| Formula | Space group | Case | experimental value | Functional | Remark | Result |
|---|---|---|---|---|---|---|
| orthorhombic SrBa3Ti4O12 | Amm2, #38 | - | - | MACE-MPA-0+D3(BJ) (machine-learned potential) | - | energy of formation -3.33 eV/atom |
| Cs3CrO8 | I-42m | - | - | SevenNet-0+D3(BJ) (machine-learned potential) | - | volume 18.0 Å³/atom |
| chalcopyrite copper aluminum diselenide | - | +1% uniaxial strain along [001] | unstrained CuAlSe2 (I-42d): band gap = 2.61 eV (diffuse reflectance) | DFT-PBEsol | - | calculated band gap 0.95 eV |
| trigonal Sn4Si3Ge | P3m1, #156 | +0.75% biaxial strain in the (0001) plane | - | DFT-HSE06 | - | calculated smallest direct gap 0.670 eV; energy relative to the unstrained cell 1.391 meV/atom; mean in-plane stress, positive in tension 1.130 GPa |
| HfTa2S2Se4 | P3m1 | +4.5% biaxial strain in the (0001) plane | - | r2SCAN+D3(BJ) | - | calculated band gap 0.00 eV |
| tetragonal TaW4Mo5 | P4/mmm, #123 | - | - | DFT-HSE06 | - | calculated band gap 0.00 eV |
| monoclinic Cr8Al | C2/m, #12 | - | - | SevenNet-0 (machine-learned potential) | - | lowest optical phonon at the zone centre (negative if imaginary) 82.42 cm⁻¹ |
| LuAu2 | P6/mmm | +3.6% uniaxial strain along [0001], other dimensions held | - | DFT-HSE06 | without LO-TO splitting | top optical phonon 150 cm-1 |
| Dy2O2Se | P-3m1 | - | - | SevenNet-l3i5 (machine-learned potential) | - | energy of formation -3.13 eV/atom |
| orthorhombic NbCr5Mo6 | Immm, #71 | - | - | DFT-HSE06 | - | density of states within about 0.4 eV of the Fermi level 0.415 states/eV per atom |
| tetragonal Hf2ZrSiO8 | P-42m, #111 | - | - | HSE06+BSE | - | binding energy of the lowest direct exciton 0.867 eV; reflectance at 589 nm 12.75 %; refractive index at 589 nm 2.111 |
| tetragonal CS2 (carbon disulfide) | P42/mnm, #136 | - | - | r2SCAN+rVV10 | doubtful | mean electron mass 1.14 m_e |
| rhombohedral CaZnSSe | R3m, #160 | - | - | DFT (LDA) | without LO-TO splitting | top optical phonon 319 cm-1 |
| rhombohedral Cu6Sn | R-3m, #166 | +0.75% biaxial strain in the (10-10) plane | - | SOGGA | - | calculated band gap 0.00 eV |
| tetragonal Sr2CuMnO3Se | P4/nmm, #129 | - | - | vdW-DF-C09 | doubtful: it includes the strain energy of another functional's geometry | energy of formation -2.16 eV/atom |
| hexagonal boron nitride | - | +1% uniaxial strain along [1-100] | - | r2SCAN+rVV10 | - | mean electron mass 0.54 m_e |
| rhombohedral In7GaP5Sb3 | R3m, #160 | +1.5% biaxial strain in the (0001) plane, other dimensions held | - | HSEsol | - | calculated band gap 0.00 eV |
| wolframite indium tantalate | P2/c, #13 | - | - | DFT (LDA) | doubtful: it includes the strain energy of another functional's geometry | energy of formation -2.70 eV/atom |
| monoclinic Fe2Pt2PdMn2Ni | C2/m, #12 | - | - | r2SCAN+rVV10 | - | density of states within about 0.2 eV of the Fermi level 0.485 states/eV per atom; spin polarisation near the Fermi level -47.92 %; largest spin moment on one atom 4.000 μB |
| triclinic C6H5BrN2 | P-1, #2 | - | - | HISS | - | calculated band gap 3.45 eV |
| Nb3Ru6AlNi2 | Immm | - | - | DFT-PBEsol | - | energy of formation -0.21 eV/atom |
| tetragonal BeCu2GeS4 | I-4, #82 | -0.5% biaxial strain in the (001) plane | - | PET-OMat-S+D3(BJ) (machine-learned potential) | - | volume 16.7 Å³/atom |
| MgRuO4 | I41/a | - | - | DFT-PBEsol | - | density of states within about 0.4 eV of the Fermi level 0.535 states/eV per atom; spin polarisation near the Fermi level 14.57 %; largest spin moment on one atom 0.417 μB |
| tetragonal Sr2ZnH6 | I4/mmm, #139 | - | - | HSE06+BSE | - | refractive index at 589 nm with excitons 2.762 |